Simulation summary

NiAs-type platinum monobismuthide (P6₃/mmc)
functional: PBEsol
cell volume per atom: 22.6 Å³/atom
lab value: volume = 22.13 Å³/atom (diffraction)

inverse perovskite strontium lithium hydride (Pm-3m)
functional: PET-MAD-S 1.6 (machine-learned potential)
bulk elastic modulus: 37 GPa

L11 NiCu (R-3m)
functional: PBE
remark: doubtful: it includes the strain energy of another functional's geometry
energy difference ΔE with respect to the P4/mmm phase: -38.01 meV atom⁻¹

Co₂PtPdSi₂ (P-4m2), +4.5% uniaxial strain along [001]
functional: PBE
DOS near EF (about ±0.2 eV): 0.547 states/eV per atom
ΔE vs. the undeformed cell: 19.88 meV atom⁻¹
σ_uniaxial (tensile > 0): 10.05 GPa